| Formula | Space group | System | Functional | Remark | Result | experimental value |
|---|---|---|---|---|---|---|
| MoSeTe | P-3m1 | sheet, 3 layers | HSE06@PBE | - | calculated minimum direct band gap 1.864 eV | - |
| IrPtSi2 (100) | Pmn21 | 7.1 Å film | revPBE | - | density of states N(E) averaged over approximately EF ± 0.4 eV 0.435 states/eV per atom | - |
| Ta2ScYO8 | P1 | - | GW (G0W0 from PBE) | - | calculated energy band gap 5.16 eV | - |
| NiPtSi2 (100) | Pmn21 | 7.0 Å film | DFT-PBEsol | - | density of states N(E) averaged over approximately EF ± 0.2 eV 0.426 states/eV per atom | - |
| SnNiCoSi | P4mm | - | DFT-PBEsol | doubtful | density of states N(E) averaged over approximately EF ± 0.2 eV 0.540 states/eV per atom | - |
| Ge4SnSiN8 | R3m | - | DFT-r2SCAN | doubtful: it includes the strain energy of another functional's geometry | E_form -0.10 eV atom⁻¹ | - |
| InSi2TaO8 | I-4m2 | point defect Cd_{In}, 1 in 4 | DFT-PBE | - | energy of substitution 3.42 eV | - |
| Si2GeSn | R3m | point defect Sb_{Ge}, under -2.4% of biaxial strain in the (0001) plane, 25% Sb | DFT-PBEsol | - | length of lattice vector a 3.966 Å; c-axis length 20.62 Å; average distance from the dopant site to its 4 nearest neighbors 2.792 Å; ΔV/V (per-atom volumes) 1.231 % | - |
| C15 TaV2 | Fd-3m | - | DFT-r2SCAN | - | length of lattice vector a 7.109 Å | a = 7.16 Å (diffraction) |
| FeSi-type RhGe (001) | - | 7.3 Å film | DFT-r2SCAN | - | density of states N(E) averaged over approximately EF ± 0.2 eV 0.561 states/eV per atom | - |
| cubic BAs | F-43m | - | DFT-PBE | - | calculated widest band gap in the vicinity of the Fermi level 1.205 eV; calculated HOMO-LUMO gap 1.205 eV | band gap 1.82 eV (zincblende) |
| WSeTe | R3m | sheet, 1 layer | PBE+rVV10L | doubtful | CBM depth below vacuum 3.19 eV | - |